Simulation summary

- Tl$_3$AsS$_3$ (space group R3m), P = 0.5 GPa: GLLB-SC theoretical energy band gap 1.60 eV
- W$_3$Mo$_2$N$_5$ (tungsten molybdenum nitride) (space group Amm2), (100) biaxial strain, ε$_∥$ = +1.6%, ε$_⊥$ = 0: DFT (PBEsol) theoretical energy band gap 0.00 eV
- Mg$_2$SSe (space group P3m1), P = 4 GPa: revPBE+D3(BJ) theoretical energy band gap 3.22 eV
- La$_2$SSe$_2$ (space group P-6m2), (10-10) biaxial strain, ε$_∥$ = -1.5%, ε$_⊥$ = 0: GW (G₀W₀@PBE) theoretical energy band gap 1.95 eV
- wurtzite ZnSe: GLLB-SC theoretical energy band gap 2.40 eV; vs measured: band gap 2.8 eV (wurtzite, 0 K, direct)
- KZnAs (potassium zinc arsenide) (space group P6$_3$mc): AM05 theoretical energy band gap 0.17 eV
- Hf$_3$TiS$_8$ (hafnium titanium sulfide) (space group I-42m): DFT (PBEsol) theoretical energy band gap 0.63 eV
- TaSn2S3Se3 (space group P3m1), at 1.5 GPa: optB88-vdW theoretical energy band gap 0.00 eV
- baddeleyite-type TaNO: HSE06@PBE theoretical energy band gap 3.30 eV; vs measured: optical gap 2.4 eV (at an unstated temperature, by diffuse reflectance)
- W₂Mo₂SeSTe₆ (space group Pm, No. 6): hybrid DFT (HSE06) theoretical energy band gap 1.06 eV
- ScInAl2N4 (space group Pm), +0.5% biaxial strain in the (100) plane: GW (G₀W₀@PBE) theoretical energy band gap 3.20 eV
- intermetallic Li$_3$Na (space group Fm-3m): SCAN theoretical energy band gap 0.00 eV
- rutile GeO$_2$, shear strain of +4.5% between the [110] and [001] directions: DFT (LDA) theoretical energy band gap 1.96 eV; vs measured: unstrained GeO2 (rutile, P42/mnm): band gap 4.68 eV (10 K, optical absorption)
- intermetallic AuAl$_2$Bi$_2$ (space group C2/c): DFT (PBE) theoretical energy band gap 0.00 eV
- CeNi$_4$Si (cerium nickel silicide) (space group Cmmm), under biaxial strain of -1.5% in the (001) plane: DFT (PBE) theoretical energy band gap 0.00 eV
- HfZr$_3$O$_8$ (hafnium zirconium oxide) (space group P-4m2), +1.6% [110] uniaxial strain: DFT (PBEsol) theoretical energy band gap 4.00 eV
- BN (space group Fmm2), under uniaxial strain of +2% in the [010] direction, other dimensions fixed: DFT (LDA) theoretical energy band gap 3.33 eV; vs measured: unstrained BN (hexagonal, P63/mmc): band gap 5.8 eV (direct)
- cinnabar-type HgSe, constrained to the HgS lattice: hybrid DFT (HSE06) theoretical energy band gap 0.96 eV; vs measured: unstrained HgSe (F-43m): band gap 0.0 eV (zero-gap material)
- AlNbO$_4$ (aluminum niobium oxide) (space group Imm2), under biaxial strain of +2% in the (001) plane: HSE06@PBE theoretical energy band gap 5.68 eV
- CdSn$_5$O$_6$ (cadmium tin oxide) (space group Cm): DFT (PBE) theoretical energy band gap 0.50 eV
- TaNb3S8 (space group P2/m): LDA (VWN) theoretical energy band gap 0.00 eV
- HfTi$_3$Si$_8$ (hafnium titanium silicide) (space group C222), under biaxial strain of +1% in the (001) plane: DFT (PBEsol) theoretical energy band gap 0.00 eV
- NaGe (sodium germanide) (space group I4$_1$/acd): DFT (PBEsol) theoretical energy band gap 0.58 eV
- MgCdZn$_2$O$_4$ (magnesium cadmium zinc oxide) (space group Pm): PBE0@PBE theoretical energy band gap 3.13 eV
- HfTiN$_2$ (hafnium titanium nitride) (space group P-6m2), under biaxial strain of -2% in the (11-20) plane: DFT (LDA) theoretical energy band gap 0.00 eV
- SnCdO2 (space group P4mm): HSE06@PBE theoretical energy band gap 1.10 eV
- ScGa$_2$AlN$_4$ (scandium gallium aluminum nitride) (space group P3m1), P = 4 GPa: hybrid DFT (HSE06) theoretical energy band gap 3.73 eV
- Sr2TiSnO6 (space group Fm-3m): DFT (PBEsol) theoretical energy band gap 3.04 eV
- ZnS (zinc sulfide) (space group P6$_3$mc), under uniaxial strain of +1.5% in the [0001] direction, other dimensions fixed: DFT (PBE) theoretical energy band gap 2.36 eV; vs measured: unstrained ZnS (β, F-43m): band gap 3.6 eV (0 K)
- GaAlPAs (space group Pmm2): rSCAN theoretical energy band gap 1.60 eV
- Nb3V2N5 (space group C2/m): hybrid DFT (HSE06) (remark: not the ground state) theoretical energy band gap 0.00 eV
- Si (space group I-43m), +2.4% [001] uniaxial strain: DFT (LDA) theoretical energy band gap 1.06 eV; vs measured: unstrained Si (crystalline, Fd-3m): band gap 1.1 eV